{"formula": "InGaAlAs3", "sg": "Imm2", "xc": "DD-r2SCANH", "theoretical smallest direct gap [eV]": 1.396}
{"formula": "Nb3Ru", "sg": "C2/m", "xc": "PET-OMat-S (machine-learned potential)", "volume per atom [Å³ per atom]": 17.0}
{"formula": "CuAl5", "sg": "P-3m1", "xc": "PBEsol", "volume per atom [Å³ per atom]": 15.3}
{"formula": "Y3PdAg2", "sg": "P4/mmm", "xc": "optB88-vdW", "DOS near EF (about ±0.4 eV) [states/eV per atom]": 0.777}
{"formula": "Mg6La4CuAg", "sg": "Fmm2", "xc": "LDA", "remark": "doubtful: it includes the strain energy of another functional's geometry", "formation energy from the elements [eV/atom]": -0.06}
{"formula": "rhombohedral Sb", "sg": "R-3m", "case": "(11-20) plane strained biaxially by -1%", "xc": "PBEsol", "lowest ω_opt(Γ) (< 0 if imaginary) [1/cm]": 80.74}
{"formula": "Cu2CdSnSe3Te", "sg": "Cm", "case": "(010) plane strained biaxially by -1%", "xc": "PET-OMAD-S+D3(BJ) (machine-learned potential)", "lowest ω_opt(Γ) (< 0 if imaginary) [1/cm]": 36.67}
{"formula": "W3Ir5", "sg": "Amm2", "xc": "PBEsol", "bulk modulus [GPa]": 374}
{"formula": "WIrTiAl", "sg": "F-43m", "case": "cell parameters taken from NbIrTiAl", "xc": "r²SCAN", "DOS near EF (about ±0.2 eV) [states/eV per atom]": 0.695, "⟨vF⟩ [10⁵ m/s]": 3.365, "near-EF spin polarization [%]": -34.48, "maximum local spin moment [μB]": 1.219}
{"formula": "calcium ferrite-type CaAl2O4", "sg": "Pnma", "experiment": "CaAl2O4 (P21/c): formation enthalpy = -556.18 kcal/mol (298 K)", "xc": "PBEsol", "formation energy from the elements [eV/atom]": -3.11}
{"formula": "Nb2Ti2CN3", "sg": "P2/m", "xc": "r²SCAN", "volumetric mass density [g/cc]": 6.791, "avg. NN distance rNN [Å]": 2.158, "cell length a [Å]": 5.175, "b-axis length [Å]": 2.995, "c [Å]": 5.293, "∠(a, c) of the conventional cell [°]": 90.16}
{"formula": "Mg2CdZnSe4", "sg": "I-42m", "xc": "HSE06", "volume per atom [Å³ per atom]": 26.1}
{"formula": "alpha′-CoFe", "case": "biaxially strained by +2.4% in the (110) plane, cell otherwise fixed", "experiment": "unstrained CoFe (Pm-3m): saturation moment per atom = 2.5 μB (0 K)", "xc": "PBEsol", "magnetization M [μB/atom]": 2.27}
{"formula": "La3FeBi", "sg": "R3m", "case": "(0001) plane strained biaxially by +2%", "xc": "MACE-MPA-0 (machine-learned potential)", "remark": "without LO-TO splitting", "highest optical phonon frequency at Γ [1/cm]": 97}
{"formula": "NiAsS", "sg": "Pmn21", "xc": "r²SCAN", "DOS near EF (about ±0.2 eV) [states/eV per atom]": 0.594, "Drude plasma energy ħω_p averaged over directions [eV]": 4.015, "ρ × λ (directional average) [10⁻¹⁶ Ω m²]": 12.50}
{"formula": "Ni2Pd7", "sg": "Fmmm", "xc": "EAM (force field)", "ΘD (elastic) [K]": 296.8}
{"formula": "Ti2CoN", "sg": "Cmcm", "xc": "SevenNet-l3i5 (machine-learned potential)", "formation energy from the elements [eV/atom]": -1.02}
{"formula": "HgMg3Se4", "sg": "Amm2", "xc": "TM", "volume per atom [Å³ per atom]": 26.7}
{"formula": "LiSePS", "sg": "Pm", "xc": "PBEsol", "lowest ω_opt(Γ) (< 0 if imaginary) [1/cm]": 110.4}
{"formula": "GaSiP", "sg": "R3m", "xc": "PBEsol", "bulk modulus [GPa]": 86}
{"formula": "TiSiC2", "sg": "P3m1", "case": "-1% uniaxial strain parallel to [0001]", "xc": "HSE06", "theoretical band gap [eV]": 1.74}
{"formula": "InGa2NPAs", "sg": "P1", "xc": "PBEsol", "volume per atom [Å³ per atom]": 19.0}
{"formula": "pyrite-type PtBi2", "sg": "Pa-3", "experiment": "band gap = 0 eV (a metal, no gap)", "xc": "LAK", "theoretical band gap [eV]": 0.00}
{"formula": "CdIn2SiN4", "sg": "I-42m", "xc": "HSEsol", "theoretical smallest direct gap [eV]": 2.083}
{"formula": "Ra2AsI", "sg": "R-3m", "case": "-3% strain along [11-20], no Poisson relaxation", "xc": "PBEsol", "lowest ω_opt(Γ) (< 0 if imaginary) [1/cm]": 50.47}
{"formula": "Zr2Co3Al", "sg": "R-3m", "xc": "PBEsol", "formation energy from the elements [eV/atom]": -0.46}
{"formula": "CdPbTe2", "sg": "R3m", "xc": "r2SCAN+rVV10", "conduction-band effective mass [m_0]": 0.45}
{"formula": "Hf2AlSi2", "sg": "Immm", "case": "(010) plane strained biaxially by -0.8%", "xc": "PET-MAD-S 1.6 (machine-learned potential)", "lowest ω_opt(Γ) (< 0 if imaginary) [1/cm]": 90.38}
{"formula": "Cs2Ba2AsSb", "sg": "P4mm", "case": "at 0.5 GPa", "xc": "r2SCAN+D4", "theoretical smallest direct gap [eV]": 1.446}
{"formula": "α-SnS", "sg": "Pnma", "case": "-2.4% biaxial strain in the (010) plane", "xc": "vdW-DF-cx", "remark": "doubtful: it relaxed to a cell whose proportions differ from the given one's by over 8%", "strain energy Es [meV/atom]": 6.131, "average in-plane stress (tensile positive) [GPa]": -1.820}
{"formula": "MgPt2Zn3", "sg": "P6/mmm", "xc": "HSE06", "remark": "without LO-TO splitting", "highest optical phonon frequency at Γ [1/cm]": 285}
{"formula": "NaLiCuPS4", "sg": "I-4", "xc": "r2SCAN+D3(BJ)", "volume per atom [Å³ per atom]": 19.0}